Calculated properties

| compound | space group | case | theory | remark | result | measured |
|---|---|---|---|---|---|---|
| orthorhombic Co2Ni2GeSi3 | Fmm2 | (110) facet, 4.4 Å thick film | DFT (LDA) | - | calculated bandgap 0.00 eV | - |
| monoclinic TiWO3 | C2/m | (100) facet, 5.2 Å thick film | SCAN+rVV10 | - | electronic density of states near the Fermi level (within about 0.2 eV) 0.521 states/eV per atom | - |
| tetragonal RuPt6Pd | P4/mmm | Co_Pd defect, sublattice concentration 1/4 | HISS | doubtful: the cells may be in different spin or electronic states, so their differences needn't come from the stated change | electronic density of states near the Fermi level (within about 0.4 eV) 0.573 states/eV per atom | - |
| tetragonal HfIn2 | I41/amd | (001) facet, 6.7 Å thick film | DFT-r2SCAN | - | mean distance to the closest neighbouring atom 3.049 Å; separation of the film's two opposite outermost atomic planes 5.096 Å; min. internuclear distance 3.002 Å | - |
| tetragonal Ti6CN2 | P42/mnm | (001) facet, 18.2 Å thick film | mBEEF | doubtful: it includes the strain energy of another functional's geometry | E_surf 2.67 J/m2 | - |
| Sn3Ge3Si | Cm | neutral Sn vacancy (site 4 of 6), 42-atom cell, from the pure elements | rev-vdW-DF2 | doubtful: it includes the strain energy of another functional's geometry | formation energy 0.91 eV | - |
| trigonal SrAg2Te2 | P-3m1 | (11-20) facet, 6.9 Å thick film | HISS | - | VBM depth below vacuum 5.01 eV | - |
| fergusonite yttrium niobate | - | H_O defect (4-fold site), sublattice concentration 1/16 | DFT-PBEsol | - | calculated widest gap in the density of states around EF 3.095 eV; calculated gap between the highest occupied and lowest unoccupied levels 0.199 eV | undoped YNbO4 (C2/c): band gap 4.1 eV (powder, absorption edge and luminescence excitation) |